DFT results

## SiO2 (No. 122)
PBEsol0 results
theoretical minimum direct band gap: 8.461 eV
lab value: SiO2 (P42/mnm): optical gap 8.75 eV (single crystal, 290 K, optical absorption threshold)